N (Cmcm), at 4.5 GPa / B1WC / calculated band gap 8.19 eV [measured: N2 (Pa-3): optical gap = 8.5 eV (film, 6 K, VUV absorption)]
ordered ReSe1.5Te0.5 (P-6m2) / TASK / density of states within about 0.4 eV of the Fermi energy 0.466 states/eV per atom / spin polarisation near the Fermi level 71.46 % / largest single-site spin moment (m_max) 1.122 Bohr magnetons
LiP3O8 (C2/m) / TPSS / electron band mass 0.81 m0
CoPt4Ni3Si4 (Pm) / SevenNet-0 (machine-learned potential) / lowest zone-centre optic mode frequency (negative when imaginary) 45.48 cm^-1
SnGaBr5 (Immm) / optB88-vdW / calculated band gap 0.29 eV
Pb5Te2I6 (C2/m) / hybrid DFT (HSE06) / calculated smallest direct gap 1.967 eV
NaMnSb2 (P4/nmm) / hybrid DFT (HSE06) / density of states within about 0.2 eV of the Fermi energy 0.399 states/eV per atom / largest single-site spin moment (m_max) 4.394 Bohr magnetons
La2ZnPtO6 (C2/m) / hybrid DFT (HSE06) / calculated band gap 3.41 eV
ZrAu3 (Pmmn), -1.5% biaxial strain in the (010) plane / hybrid DFT (HSE06) / volume per atom 18.0 Å³ per atom
TlGaF6 (R-3), on the lattice of InGaF6 / DFT (r2SCAN) / electron band mass 0.56 m0
CaLaPd2As2 (P-3m1) / SCAN / density of states within about 0.2 eV of the Fermi energy 0.245 states/eV per atom
CaSbAsO6 (P312) / DFT (r2SCAN) / calculated band gap 3.84 eV
NiCu6Zn (P4/mmm), +0.75% biaxial strain in the (001) plane / SevenNet-0 (machine-learned potential) / E_strain 0.418 meV atom⁻¹ / average in-plane stress (tensile positive) 0.726 GPa
orthorhombic Cu2MnGeSe4 / DFT (PBEsol) / net magnetic moment μ 0.61 μ_B/atom
Zr4Ir4FeCoNi2Al4 (I-42m), +3% biaxial strain in the (001) plane / DFT (PBEsol) (remark: doubtful) / largest single-site spin moment (m_max) 0.910 Bohr magnetons
Ca2Ni3CuSnSi (P3m1), on the lattice of Ca2Ni3CuSiGe / DFT (PBEsol) / density of states within about 0.2 eV of the Fermi energy 0.530 states/eV per atom / Hill shear modulus 41.11 GPa / E_VRH 106.5 GPa / elastic stiffness constant C11 206.7 GPa / elastic stiffness constant C12 87.51 GPa / elastic stiffness constant C13 40.15 GPa
reidite (ZrSiO4) (I41/a) / LAK / calculated smallest direct gap 4.961 eV
FeCo3Si2 (C2/m), C2/m order with 47% unlike pairs / DFT (r2SCAN) (remark: doubtful) / net magnetic moment μ 1.17 μ_B/atom
Cd4SSe2Te (P-4m2), -0.5% uniaxial strain along [001] / DFT (PBEsol) / harmonic mean of the directional hole effective masses 0.146 m0 / E_strain 0.067 meV atom⁻¹ / longitudinal stress in uniaxial tension (+) or compression (−) -0.117 GPa
Hf2PtS6 (R-3) / rev-vdW-DF2 / formation energy per atom -1.24 eV/atom
Mn2IrO4 (P2/m) / SCAN+rVV10 (remark: doubtful: it includes the strain energy of another functional's geometry) / formation energy per atom -1.38 eV/atom
Ag5Te2Cl (C2/m) / DFT (PBEsol) (remark: doubtful: it relaxed to a cell whose proportions differ from the given one's by over 8%; without LO-TO splitting) / highest Γ-point phonon frequency 189 cm^-1
TiIr4Ge3 (I4/mmm) / DFT (PBEsol) (remark: without LO-TO splitting) / highest Γ-point phonon frequency 249 cm^-1
Zr3NbAl2C2 (P3m1) / hybrid DFT (HSE06) (remark: doubtful: it includes the strain energy of another functional's geometry) / formation energy per atom -0.77 eV/atom
Mn5B2 (C2/c), +3% uniaxial strain along [010], other dimensions held / HSE12s (remark: doubtful: the result may owe much to the strain of another method's geometry) / net magnetic moment μ 2.39 μ_B/atom
NaLiInSbS4 (P2/m) / DFT (PBEsol) / electron band mass 0.43 m0
TaP (P63/mmc) / DFT-LDA / formation energy per atom -0.41 eV/atom
C26H12Se8 (P-1) / HSE06+D3(BJ) / calculated band gap 2.14 eV
C8H24N6NiO4 (P-1) / rVV10 (remark: doubtful) / electron band mass 5.89 m0
Cu2ZnHfS4 (I-4) / r2SCAN-L (remark: doubtful: it includes the strain energy of another functional's geometry) / formation energy per atom -0.92 eV/atom
Na3CrO4 (I-42m) / LDA+U / largest single-site spin moment (m_max) 1.050 Bohr magnetons
VNbWRu3 (P4mm), +1.6% biaxial strain in the (001) plane / OFR2 / calculated band gap 0.00 eV